Compound & Symmetry & System & Functional & Remark & ω$_{max}$(Γ) [cm⁻¹] & experimental value \\
\hline
CuNi$_7$ & Fm$\bar{3}$m, No. 225 & - & PBEsol & without LO-TO splitting & 314 & - \\
Ta2GaC MAX phase & P63/mmc & -2.4% biaxial strain in the (0001) plane & r²SCAN & without LO-TO splitting & 689 & - \\
HfTe2S & P21/m & - & r2SCAN+D3(BJ) & without LO-TO splitting & 286 & - \\
BeHgS$_2$ & Cm, No. 8 & ε$_{biax}$ = +1.5% in the (001) plane & PBEsol & without LO-TO splitting & 545 & - \\
KRbS & P42/mmc & - & PET-OMAD-S (machine-learned potential) & without LO-TO splitting & 182 & - \\
NSc$_2$Ti & Immm, No. 71 & constrained to the Sc$_2$ZrN lattice & PET-OMAD-S (machine-learned potential) & without LO-TO splitting & 541 & - \\
NbTi3Si2Ge2 & Pm & - & SevenNet-0 (machine-learned potential) & without LO-TO splitting & 336 & - \\
WNi4 & I4/m & - & HSE06 & without LO-TO splitting & 272 & - \\
VTiCN & R3m & at 2.5 GPa & SevenNet-l3i5 (machine-learned potential) & without LO-TO splitting & 651 & - \\
Co$_3$IrSc$_2$ & R$\bar{3}$m, No. 166 & - & PBEsol & without LO-TO splitting & 318 & - \\
SbSeZr & Immm, No. 71 & - & r²SCAN & without LO-TO splitting & 243 & - \\
H$_6$IrLa & R$\bar{3}$m, No. 166 & ε$_{biax}$ = -2.4% in the (11$\bar{2}$0) plane & r²SCAN & without LO-TO splitting & 2172 & - \\
Bi$_2$GeSe$_4$ & R$\bar{3}$m, No. 166 & external pressure of 1.5 GPa & LDA & without LO-TO splitting & 190 & - \\
fct CoPt & - & - & MEAM (force field) & without LO-TO splitting & 222 & - \\
Al$_3$CdN & Pm$\bar{3}$m, No. 221 & - & PBEsol & without LO-TO splitting & 374 & - \\
PtS$_4$Sn & Imma, No. 74 & - & PET-MAD-S 1.6 (machine-learned potential) & without LO-TO splitting & 333 & - \\
Y6Co4NiPd & I4/mmm & -1.2% uniaxial strain along [100] & PBEsol & without LO-TO splitting & 201 & - \\
ScW & P4/nmm, No. 129 & - & r²SCAN & without LO-TO splitting & 246 & - \\
AlMo$_3$NbTi & Amm2, No. 38 & - & PBEsol & without LO-TO splitting & 342 & - \\
tiemannite (HgSe) & - & ε$_{biax}$ = +1% in the (110) plane & BEEF-vdW & without LO-TO splitting & 103 & unstrained HgSe (F-43m): highest zone-centre phonon = 133 cm⁻¹ (90 K, Raman scattering) \\
At$_2$Cl$_2$Cs$_2$Pb & I4/mmm, No. 139 & external pressure of 6 GPa & PET-MAD-S 1.6 (machine-learned potential) & without LO-TO splitting & 244 & - \\
Cu2ZnSnS2Se2 & C2 & - & PBEsol & without LO-TO splitting & 320 & - \\
Mg$_2$N$_3$P & Cmc2$_1$, No. 36 & [001] axis strained uniaxially by +1% & r²SCAN & without LO-TO splitting & 1003 & - \\
Ir$_2$Mg$_2$Y & I4/mmm, No. 139 & constrained to the Mg$_2$YFe$_2$ lattice & r²SCAN & without LO-TO splitting & 338 & - \\